Calculated properties

| Formula | Space group | System | lab value | Method | Remark | Calculated band gap [eV] |
|---|---|---|---|---|---|---|
| AuCu2Li | I-4m2 | +2.4% isotropic strain within the (110) plane | - | N12-SX | - | 0.0 |
| GaAl4P4As | R3m | fixed GaAl4P4Sb cell | - | HSE06 | - | 2.2 |
| Mg4Sc5Ni | P4/mmm | +2% uniaxial strain along [001] | - | OFR2 | - | 0.0 |
| Yb4Sb2O | I4/mmm | fixed Yb4As2O cell | - | HSE06 | 4f levels left out | 0.7 |
| Ca2TeSe2 | I4/mmm | fixed Ba2TeSe2 cell | - | HSE06 | - | 1.1 |
| Al2B3N3P2 | R3m | - | - | r2SCAN+rVV10 | - | 0.0 |
| Ti3Re4Si | Pmmm | - | - | HSE06 | - | 0.0 |
| Zr3SeTe5 | P3m1 | - | - | HSE12s | - | 0.0 |
| Cs3ScF6 | Fm-3m | - | - | HSE06 | - | 8.3 |
| SrCuO2 | Cmcm | +2% strain applied along the [010] axis | SrCuO2 (Cmcm): optical gap = 1.42 eV (roughly, for light polarised along the Cu–O chains, at 300 K, by optical absorption and photoreflectance, on a single crystal) | HISS | doubtful | 1.5 |
| MgCeNi2P2 | P-3m1 | - | - | N12-SX | - | 0.0 |
| HfPd3 | Pm-3m | - | - | HSE06 | - | 0.0 |
| MnCoPd2Fe8 | I4mm | - | - | HSE06 | - | 0.0 |
| Ni4SiGe | Pmn2_1 | - | - | HSE06 | - | 0.0 |
| C5As4 | R3c | external pressure of 6 GPa | - | r²SCAN | - | 0.0 |
| Y3Ni4As4 | Immm | - | - | PBEsol+DMFT | - | 0.0 |
| BaZn2As2 | P-3m1 | - | BaZn2As2 (tetragonal ThCr2Si2-type (beta), I4/mmm): band gap = 0.23 eV (ceramic, four-probe dc conductivity) | TPSSh | - | 0.8 |
| CsNa3S2 | P-4m2 | - | - | DD-r2SCANH | - | 3.6 |
| BaPdS2 | Cmcm | -3% isotropic strain within the (001) plane | - | HSE06 | - | 1.7 |
| gray As | - | +3% strain applied along the [11-20] axis | unstrained As (grey amorphous): band gap = 1.2 eV (300 K) | r2SCAN+D3(BJ) | - | 0.0 |
| alpha-KrF2 | I4/mmm | external pressure of 2 GPa | - | DD-RSH-CAM | - | 8.4 |
| Na2AgPS4 | I-4 | on the lattice of Na2AgAsS4 | - | PBEsol | - | 1.6 |
| Ag2SiTe3 | Imm2 | - | - | r2SCAN+SOC | - | 0.0 |
| TiSiC2 | R3m | ordering with R3m symmetry, 12% of pairs unlike | - | r²SCAN | - | 0.7 |
| FeTi2Si2 | P4/mbm | +1.5% isotropic strain within the (100) plane | - | LDA | - | 0.0 |
| Ca5Mg4Al | P4/mmm | - | - | M06-SX | - | 0.0 |
| Ga4AlN2As3 | Imm2 | - | - | GW (G0W0 from HSE06) | - | 1.4 |
| Mg3ZnIn2P2N8 | P1 | fixed Mg3ZnGa2P2N8 cell | - | r2SCANh | - | 3.5 |
| GaAlSe3 | Cmc2_1 | +2% strain applied along the [001] axis | - | DD-RSH-CAM | - | 2.0 |
| Ga6S2Se2Te5 | C2/m | - | - | LDA | - | 0.0 |
| MgMoMn2B4 | Pmmm | - | - | WC | - | 0.0 |
| CaPb2Hf3O9 | Cmmm | external pressure of 1.5 GPa | - | DSH | doubtful: the k-points may have missed a band edge, or a crossing of bands | 5.0 |